First-principles data

[DFT-r2SCAN] RhSn2 [Cmce], (010) biaxial strain, ε_∥ = +2%, ε_⊥ = 0: DOS within ~0.4 eV of E_F = 0.368 states/eV per atom, strain energy E_s = 12.83 meV per atom, direction-averaged in-plane stress σ_ip (positive for tension) = 4.787 GPa
[DFT-PBEsol] TiCo [Pm-3m], under biaxial strain of +2% in the (110) plane: density ρ = 6.851 g/cm3, nearest-neighbor distance averaged over all atoms = 2.528 angstrom, shortest Co–neighbor distance in the first coordination shell = 2.528 angstrom, longest Co bond length in the first coordination shell = 2.597 angstrom, out-of-plane strain ε_⊥ for the (110) orientation = -2.092 %
[DFT-r2SCAN] Ca2Fe2Cu [Immm] (remark: not the ground state): bulk elastic modulus = 44 GPa
[DFT-PBEsol] TaAu [P4/mmm]: E_f = -0.08 eV atom⁻¹
[DFT-r2SCAN] FeCoPCl [Pmm2] (remark: doubtful: it includes the strain energy of another functional's geometry): E_f = 0.03 eV atom⁻¹
[PET-OMat-S (machine-learned potential)] silver niobate [R-3]: average volume per atom = 14.1 Å³/atom [measured: AgNbO3 (Pbcm): volume = 12.15 Å³/atom (292 K, diffraction)]
[SOGGA] Ti2CoPd3Ge3 [Amm2] (remark: doubtful: it includes the strain energy of another functional's geometry): E_f = -0.54 eV atom⁻¹
[GW (G0W0@r2SCAN)] carbon ditelluride [R-3c], external pressure of 1 GPa: calculated energy gap = 1.75 eV